Simulation summary

ScWSi in Pnma, #62 was studied in r2SCAN+rVV10, where its volume equals 16.7 Å³ per atom.
Within optB86b-vdW, 3R-Ta₂CS₂ in R3̄m, #166 is found to have a volume of 15.9 Å³ per atom.
Experimentally, RbAlO2 (Fd-3m) has a volume of 15.47 Å³/atom (diffraction). RbAlO₂ in Fd3̄m, #227 was studied in HSE06+D3, where its volume equals 15.8 Å³ per atom.
Th2SiI2 in P-3m1 was studied in vdW-DF3-opt2, where its volume equals 33.9 Å³ per atom.
Within r2SCAN, NbPdGe in Pnma, #62 is found to have a volume of 15.9 Å³ per atom.
Experiment gives Rb2AgTaS4 (Fddd) a volume of 29.64 Å³/atom (diffraction). Within r2SCAN, Rb₂AgTaS₄ in Fddd, #70 is found to have a volume of 30.2 Å³ per atom.
Within r2SCAN, ZrNi₅B₂ in Immm, #71 is found to have a volume of 10.4 Å³ per atom.
In experiments on Mo4O11 (P21/c), the volume is 14.87 Å³/atom (diffraction). Mo₄O₁₁ in P2₁/c, #14 was studied in r2SCAN, where its volume equals 15.0 Å³ per atom.